Calculated properties

Calculations on SrCuZnAs$_{2}$ (space group C2, no. 5) with PET-OMAD-S (machine-learned potential) yield a transverse speed of sound in a polycrystal of 1.924 km/s and an elastic Debye temperature of 237.7 K.
With r2SCAN+D3(BJ), we obtain for Na$_{2}$H$_{16}$SO$_{12}$ (space group P$\bar{1}$, no. 2) (+1.5% biaxial strain in the (001) plane) a volume of 8.5 Å³/atom. In experiments on unstrained Na2H16SO12 (P-1), the volume is 8.45 Å³/atom (293 K, diffraction).
Calculations on MoTlCl$_{6}$ (space group Fm$\bar{3}$m, no. 225) with LAK (remark: doubtful: it includes the strain energy of another functional's geometry) yield a formation energy of -1.09 eV/atom.
Calculations on Ba5Ga5Al (space group P-6m2) with PET-OMAD-S (machine-learned potential) yield a volume of 29.8 Å³/atom.
With GGA-PBEsol, we obtain for BeZn2Se2Te (space group P3m1) (+2.25% biaxial strain in the (10-10) plane) a mean electron effective mass of 0.11 m_e.
With N12, we obtain for Ti$_{3}$Co$_{3}$Al$_{2}$ (space group R32, no. 155) a volume of 13.1 Å³/atom.
Calculations on TiVNi8 (space group Pmmm) with GGA-PBEsol yield a volume of 11.0 Å³/atom.
With r²SCAN, we obtain for NbZr$_{2}$SiC$_{4}$ (space group P3m1, no. 156) a volume of 14.3 Å³/atom.
With HISS+SOC, we obtain for ZrPdGa (space group P6$_{3}$/mmc, no. 194) a density of states within about 0.2 eV of the Fermi level of 0.437 states/eV per atom.
Calculations on CaZn2Ga (space group R-3m) with r²SCAN yield a volume of 20.6 Å³/atom.
With PET-OMat-S (machine-learned potential), we obtain for CaPd$_{3}$Ge (space group Imma, no. 74) (on the lattice of BaPd3Ge) a bulk modulus of 35 GPa.
Calculations on RbAlS2 (space group Ama2) with GGA-PBEsol yield a calculated band gap of 3.21 eV.